[r2SCAN+rVV10] CuLaBaSe2S in Cmcm: V/N = 26 Å^3/atom
[r2SCAN+U] La-327 in Cmcm: V/N = 13 Å^3/atom [experiment: volume = 12.56 Å³/atom (diffraction)]
[r2SCAN+U] K3Ni2F7 in I4/mmm: V/N = 14 Å^3/atom
[r2SCAN+U] Ba3CoRu2O9 (barium cobalt ruthenium oxide) in Cmcm: V/N = 14 Å^3/atom
[r²SCAN] SrMgF4 in Cmcm: V/N = 14 Å^3/atom [experiment: SrMgF4 (P21): volume = 13.20 Å³/atom (150 K, diffraction)]
[r²SCAN] AuLaOSe in Cmme: V/N = 21 Å^3/atom
[r2SCAN+U] Ag2ZnMnO4 in P2/m: V/N = 12 Å^3/atom
[r2SCAN+U] ZnFeO5P in Cc: V/N = 12 Å^3/atom
[r2SCAN+U] Sr2LaFe3O9 (strontium lanthanum iron oxide) in P-3m1: V/N = 12 Å^3/atom
[r²SCAN] Zr-Ni-Al compound Zr6Ni7Al16 in Fm-3m: V/N = 15 Å^3/atom
[r²SCAN] popovite (Cu5O10As2): V/N = 12 Å^3/atom
[r²SCAN] stillwellite-type PrGeBO5 in P31: V/N = 12 Å^3/atom
[r²SCAN] SrCuO4 in P-1: V/N = 13 Å^3/atom
[r²SCAN] BiSrO2Cl in Cmcm: V/N = 20 Å^3/atom
[r²SCAN] CuScTiS4 (copper scandium titanium sulfide) in Imma: V/N = 19 Å^3/atom
[r²SCAN] rock-salt erbium monoarsenide: V/N = 24 Å^3/atom [experiment: volume = 23.54 Å³/atom (diffraction)]
[r²SCAN] rubidium tetrafluoroaluminate in P4/mmm: V/N = 14 Å^3/atom [experiment: volume = 14.07 Å³/atom (diffraction)]
[r²SCAN] Ba2CaReO6 (barium calcium rhenium oxide) in P-1: V/N = 15 Å^3/atom [experiment: Ba2CaReO6 (Fm-3m): volume = 14.66 Å³/atom (diffraction)]
[r2SCAN+U] Sr4Cr3O9 in P1: V/N = 13 Å^3/atom [experiment: Sr4Cr3O9 (P3): volume = 13.14 Å³/atom (diffraction)]
[r²SCAN] TiP-type zirconium monoarsenide: V/N = 20 Å^3/atom [experiment: volume = 20.16 Å³/atom (diffraction)]
[r²SCAN] Bi2Mg4O9 (bismuth magnesium oxide) in P-3c1: V/N = 11 Å^3/atom
[r²SCAN] Sr2PN3 in Cmce: V/N = 14 Å^3/atom
[r²SCAN] Li6BeZrF12 (lithium beryllium zirconium fluoride) in I41/amd: V/N = 10 Å^3/atom [experiment: volume = 10.05 Å³/atom (diffraction)]
[r²SCAN] weberite-type InMgAg2F7: V/N = 14 Å^3/atom